According to r²SCAN, VS (Cmcm) has an atomic volume of 13.3 Å³/atom. In experiments on VS (P63/mmc), the volume is 14.21 Å³/atom (diffraction).